DFT results

InGa$_{3}$SbP$_{3}$ in R3m, No. 160 | WC | mean atomic volume: 23.6 Å³/atom
Y$_{3}$BiCl$_{12}$ in Im$\bar{3}$m, No. 229 | PET-MAD-S 1.6 (machine-learned potential) | mean atomic volume: 37.4 Å³/atom
AgLiSe in F-43m | PET-OMat-S (machine-learned potential) | mean atomic volume: 20.6 Å³/atom
vacancy-ordered double perovskite cesium platinum iodide | CHGNet 0.3.0 (machine-learned potential) | mean atomic volume: 44.9 Å³/atom; vs expt.: volume = 38.59 Å³/atom (diffraction)
PtAl$_{4}$ in I4/m, No. 87 | MEAM (force field) | mean atomic volume: 15.1 Å³/atom
SiSSe in P3m1, No. 156 | r2SCAN+D3(BJ) | mean atomic volume: 19.8 Å³/atom
TaGeSi in P3212 | GGA-PBEsol | mean atomic volume: 15.1 Å³/atom
CoIrPdNi$_{5}$Si$_{8}$ in Pm, No. 6 | MACE-MPA-0 (machine-learned potential) | mean atomic volume: 12.7 Å³/atom
K$_{2}$TaNbO$_{6}$ in Fm$\bar{3}$m, No. 225 | GGA-PBEsol | mean atomic volume: 12.7 Å³/atom
LaYRu$_{6}$Si$_{4}$ in P6/mmm, No. 191 | PET-MAD-S 1.6 (machine-learned potential) | mean atomic volume: 16.3 Å³/atom
ZrCrRu$_{2}$ in P4/mmm, No. 123 | PET-OMat-S (machine-learned potential) | mean atomic volume: 15.5 Å³/atom
TiW$_{4}$ in Fmmm, No. 69 | PET-MAD-S 1.6 (machine-learned potential) | mean atomic volume: 16.0 Å³/atom